First-principles data

DFT-r2SCAN predicts that VSn2 (I4/mcm) has an atomic volume of 20.1 A^3/atom. In the lab, VSn2 (Fddd) shows a volume of 20.24 Å³/atom (diffraction).

SevenNet-0 (machine-learned potential) gives S3Zr2 (C2/m) (under uniaxial strain of -0.75% in the [100] direction) an atomic volume of 20.6 A^3/atom.